First-principles data

Q: What does DFT-PBEsol give for a (001)-oriented surface of GdB12 (gadolinium boride) in Fm-3m (11.2-Å-thick slab)?
A: The workfunction is 5.25 eV.

In experiments on bulk CuCl (F-43m), the band gap is 3.3 eV.
Task: estimate the hybrid DFT (HSE06) result for a (110)-oriented surface of zinc-blende CuCl in F-43m (11.5-Å-thick slab) (remark: doubtful: the cells may differ in a second way, such as a distortion that only some of them made, so their differences needn't come from the stated change).
Answer: theoretical lowest direct bandgap 3.258 eV

As measured, CdS (F-43m) has a formation enthalpy of -148 kJ/mol, or -0.765 eV per atom (give or take 0.022, at 298 K, by oxide melt solution calorimetry).
Task: estimate the DFT (r2SCAN) result for zinc-blende CdS in F-43m (remark: doubtful: it includes the strain energy of another functional's geometry).
Answer: heat of formation -0.79 eV/atom

Task: estimate the hybrid DFT (HSE06) result for ordered Si1.5Ge1.5N4 in R-3m.
Answer: theoretical energy band gap 3.03 eV

Task: estimate the mBJ result for a neutral vacant C site in zinc-blende GeC in F-43m (supercell of 32 atoms).
Answer: largest atomic spin magnetic moment 0.202 μ_B

Task: estimate the DFT-PBE result for Al5P4As in I-4.
Answer: lattice parameter along the a axis 8.773 angstrom, lattice parameter c 5.549 angstrom, mass per unit volume 2.595 g cm⁻³, average distance from each atom to its closest neighbor 2.393 angstrom and mean nearest-neighbour (NN) distance of phosphorus for a coordination number of 4 2.388 angstrom

Task: estimate the MS2 result for a neutral C-on-Mo antisite defect in MoSiC2 in R3m (supercell of 28 atoms).
Answer: D(E) averaged from about 0.4 eV below to about 0.4 eV above E_F 0.400 states/eV per atom

Task: estimate the DFT-PBE result for a neutral vacant In site in a sheet of ordered In0.5Ga0.5Te (supercell of 36 atoms) (remark: doubtful).
Answer: workfunction 4.71 eV

Task: estimate the DFT-PBE result for intermetallic RuRhAgAl in F-43m.
Answer: D(E) averaged from about 0.4 eV below to about 0.4 eV above E_F 1.124 states/eV per atom

Task: estimate the DFT (r2SCAN) result for a neutral Ag-on-Al antisite defect in AgAlTe2 (silver aluminum telluride) in R-3m (supercell of 52 atoms).
Answer: D(E) averaged from about 0.4 eV below to about 0.4 eV above E_F 0.301 states/eV per atom

Task: estimate the DFT-PBEsol result for a neutral N vacancy (next to 2 Ge and 2 Si) in SnGe3Si2N8 in R3m (28-atom cell).
Answer: average nearest-neighbor outward relaxation at the defect site 0.031 angstrom and displacement d_max of the most displaced host atom 0.172 angstrom

Measurements on AlAs (F-43m) find an ionisation energy of 6 eV.
Task: estimate the DFT-PBEsol result for a (10-10)-oriented surface of WZ AlAs (6.9-Å-thick slab).
Answer: ionization potential (IP) 5.42 eV

Task: estimate the PBE+D3 result for ordered Sn0.5Ge0.25Si0.25 in R3m.
Answer: lowest zone-centre optic mode frequency (negative when imaginary) 47.38 cm⁻¹

Task: estimate the DFT-PBE result for a (10-10)-oriented surface of ZrTaC2 (zirconium tantalum carbide) in R-3m (5.6-Å-thick slab).
Answer: specific surface energy 3.46 J m⁻²

Task: estimate the DFT-PBE result for a (11-20)-oriented surface of ordered NiS0.5Se0.5 in P-6m2 (5.4-Å-thick slab).
Answer: specific surface energy 0.43 J m⁻²

Q: What does PET-MAD-S 1.6+D3(BJ) (machine-learned potential) give for InGaSb2 in P3m1?
A: The heat of formation is -0.18 eV/atom.